Computed values

crystal & symmetry & theory & result & expt. \\
\hline
CuInS₅Zn₃ & P1, No. 1 & HSE06 & calculated least direct gap 2.22 eV & - \\
H₅K₃Zn & I4/mcm, No. 140 & HSE06 & calculated least direct gap 4.85 eV & - \\
boron subarsenide (B₆As) & R3̄m, No. 166 & HSE06 & calculated least direct gap 3.54 eV; calculated band gap with spin-orbit coupling 3.39 eV & band gap = 3.47 eV (0 K, photoluminescence at 8-294 K); B6As (R-3m): smallest direct gap = 3.46 eV (film, room-temperature spectroscopic ellipsometry) \\
AgGaTeSe & Cc & HSE06 & calculated least direct gap 1.30 eV & - \\
BaGeO₉Si₃ & P6̄c2, No. 188 & HSE06 & calculated least direct gap 6.21 eV & - \\
Cu₂GeSe₄Tl₂ & Ibam, No. 72 & HSE06 & calculated least direct gap 1.15 eV; calculated band gap with spin-orbit coupling 0.45 eV & - \\
CoCu₂O₅Si & C2/m, No. 12 & r²SCAN+U & calculated least direct gap 1.13 eV & - \\
HgCrO4 & Cmcm & HSE06 & calculated least direct gap 2.74 eV; calculated band gap with spin-orbit coupling 2.70 eV & - \\
F₆HfZn & Fm3̄m, No. 225 & PBE0 & calculated least direct gap 9.88 eV; density 4.53 g/cm³; energy above competing phases -31 meV/atom & - \\
Cd₅Se₄Te & P3m1, No. 156 & HSE06 & calculated least direct gap 0.86 eV; calculated band gap with spin-orbit coupling 0.57 eV & CdSe0.8Te0.2 (alloy, P63mc): band gap = 1.56 eV (film, optical absorption), band gap = 1.56 eV (film, optical absorption) \\
AgScO2 & P63/mmc & HSE06 & calculated least direct gap 4.24 eV; calculated band gap with spin-orbit coupling 3.57 eV; density 5.54 g/cm³; energy above competing phases -28 meV/atom & AgScO2 (R-3m): optical gap = 3.8 eV (powder, diffuse reflectance) \\
BaZr(BO3)2 & R-3c & HSE06 & calculated least direct gap 6.04 eV & - \\
AgCuSe2 & P42/ncm & HSE06 & calculated least direct gap 1.63 eV; calculated band gap with spin-orbit coupling 0.81 eV & - \\
CaGe(PO4)2 & C2/c & HSE06 & calculated least direct gap 6.67 eV; calculated band gap with spin-orbit coupling 6.44 eV & - \\
AuCuGaInTe₄ & I4̄, No. 82 & HSE06+D3 & calculated least direct gap 0.90 eV; calculated band gap with spin-orbit coupling 0.67 eV; density 6.89 g/cm³; energy above competing phases 15 meV/atom & - \\
AsS₃Sb & Pnma, No. 62 & HSE06 & calculated least direct gap 2.06 eV; calculated band gap with spin-orbit coupling 1.92 eV & AsS3Sb (amorphous): optical gap = 1.93 eV (film, 298 K, indirect allowed Tauc fit, as-prepared, optical transmission) \\
rock salt thallium chloride & - & HSE06 & calculated least direct gap 3.03 eV; calculated band gap with spin-orbit coupling 2.81 eV & TlCl (Pm-3m): smallest direct gap = 3.42 eV; TlCl (cubic, Pm-3m): band gap = 3.2 eV \\
Ge₂HN₃ & Cmc2₁, No. 36 & HSE06 & calculated least direct gap 4.78 eV; calculated band gap with spin-orbit coupling 4.56 eV & - \\
In₃S₅Tl & C2/m, No. 12 & HSE06 & calculated least direct gap 2.65 eV & - \\
LaS₃Sb & P2₁/c, No. 14 & r²SCAN+D4 & calculated least direct gap 1.90 eV & - \\
CaIr₂P₂ & P3₂21, No. 154 & HSE06 & calculated least direct gap 0.72 eV; calculated band gap with spin-orbit coupling 0.57 eV & - \\
Br₂Cl₄K₂Te & P2₁/c, No. 14 & HSE06 & calculated least direct gap 3.33 eV & - \\
AlBi₂ClS₄ & P2₁/m, No. 11 & HSE06+D3 & calculated least direct gap 2.25 eV; calculated band gap with spin-orbit coupling 1.43 eV; density 5.06 g/cm³; energy above competing phases 100 meV/atom & - \\
B₂K₃O₁₂Ta₃ & P6̄2m, No. 189 & HSE06 & calculated least direct gap 4.39 eV; density 5.55 g/cm³; energy above competing phases -19 meV/atom & band gap = 4.2 eV (powder), density = 5.61 g/cm³ (single crystal, measured density) \\